Calculated properties

[DFT (PBE)] calcium cadmium arsenide (CaCd2As2) (P-3m1, #164), lattice fixed to that of CaCd2P2: bulk elastic modulus = 71 GPa
[DFT (PBE)] CeSb (Fm-3m): magnetic moment = 0.39 μ_B/atom [experiment: saturation moment per atom = 1 μB (field-aligned paramagnetic phase above the 1/3 plateau, single crystal, SQUID magnetometry)]
[PBE0] tin silicide (SnSi7) (Amm2, #38): computed minimum direct energy gap = 1.682 eV
[PET-OMAD-S (machine-learned potential)] thallium tin lead iodide (Tl2SnPbI6) (P4/m, #83): lowest zone-centre optic mode frequency (negative when imaginary) = -33.06 1/cm